Computed values

TlSe-type TlInSe2, (110) surface by r2SCAN+rVV10 -> ionisation energy 4.6 eV
PrNiHg in Cmcm, No. 63, (170) surface, no spin by r2SCAN -> work function Φ 3.5 eV
CaMgS2 in R-3m by r2SCAN+rVV10 -> magnetization M 0.0 Bohr magnetons per atom
Hg2ZnTe3 in Cc by r2SCAN+rVV10 -> bulk modulus 46 GPa
Ca3As2P in P-62m, No. 189, (10-11) surface by r2SCAN -> surface energy 0.9 J/m^2
Sc3TaH8 in I4/mmm, No. 139 by r2SCAN -> enthalpy of formation -0.6 eV atom⁻¹
PbSiTe3 in P-31m by HSE06 -> computed bandgap 0.0 eV
orthorhombic LaCrO3 by r2SCAN -> volume per atom 12 Å³/atom [measured: volume = 11.71 Å³/atom (diffraction)]